Computed values

crystal & space group & system & functional & remark & result & expt. \\
\hline
Cd2SnO4 & Pbam & (010) surface, 14.9 Å film & DFT-r2SCAN & - & CBM depth below vacuum 5.08 eV & - \\
ThPdSn(110) slab & F$\bar{4}$3m & slab thickness = 9.5 Å & DFT-r2SCAN & - & E$_{vac}$ − E$_{VBM}$ 3.53 eV & - \\
MgZnO$_{2}$(010) slab & Pmc2$_{1}$ & slab thickness = 16.8 Å & DFT-PBEsol & - & E$_{vac}$ − E$_{VBM}$ 5.17 eV & - \\
PtNi$_{2}$(100) slab & I4/mmm & slab thickness = 4.0 Å & PET-OMat-S (machine-learned potential) & doubtful: the cell's symmetry or starting geometry may have kept it from a lower structure & surface formation energy 2.15 J m⁻² & - \\
TiO$_{2}$(B) & C2/m & point defect V$_{\mathrm{Ti}}^{0}$ (5-fold site), supercell size: 36 atoms & DFT-PBE & - & avg. 1NN radial relaxation around the defect (+ outward, − inward) 0.256 Å; greatest distance moved by any host atom 1.229 Å & - \\
FeCoNi & Imm2 & - & PW91 & - & magnetic moment per atom 1.58 Bohr magnetons per atom & Fe0.3333Co0.3333Ni0.3333 (alloy, Fm-3m): saturation moment per atom = 1.7 μB (5 K, SQUID magnetometry) \\
Sc2CSe & R-3m & (11-20) surface, 5.3 Å film & CHGNet 0.3.0 (machine-learned potential) & - & surface formation energy 1.17 J m⁻² & - \\
Ti3ZrCrN5 & Cm & - & optB86b-vdW & doubtful: it includes the strain energy of another functional's geometry & energy of mixing ΔE$_{mix}$ (reference states: Ti$_{3}$Cr$_{2}$N$_{5}$ and Ti$_{3}$Zr$_{2}$N$_{5}$, both in space group C2/m) 25.19 meV/atom & - \\
AgCu5Sn2 & Pmm2 & - & PET-OMat-S (machine-learned potential) & - & compression modulus 98 GPa & - \\
α-Rh$_{2}$O$_{3}$(0001) slab & - & slab thickness = 9.3 Å & DFT-PBE & - & CBM depth below vacuum 4.52 eV & - \\
Nb$_{3}$Co$_{8}$ & C2/m & - & DFT-PBE & - & volume per atom 12.5 Å³/atom & - \\
MoSe$_{2}$ & - & point defect V$_{\mathrm{Mo}}^{0}$ in a sheet, -1% in-plane biaxial strain, 36-atom supercell & DFT-PBEsol & - & E$_{vac}$ − E$_{F}$ 4.98 eV & - \\
Mo$_{4}$TeS$_{3}$Se$_{4}$ & - & two-dimensional (2D) nanosheet & DFT-r2SCAN & - & ΔE$_{mix}$ vs. isostructural 2D MoSSe and 2D MoTeSe 5.684 meV/atom & - \\
PdAu & R-3m & under +0.75% of biaxial strain in the (0001) plane ({111} on the underlying cubic axes) & DFT-PBEsol & doubtful: the average over energy may be far from the value at the Fermi level itself, and can even change the other way & density of states N(E) averaged over approximately E$_{F}$ ± 0.4 eV 0.665 states/eV per atom & - \\
GaSb & - & - & DFT (LDA) & - & calculated energy gap between occupied and unoccupied states 0.000 eV & - \\
ZnInGaTe4 & I-4 & - & PET-OMAD-S (machine-learned potential) & - & formation energy -0.33 eV atom⁻¹ & - \\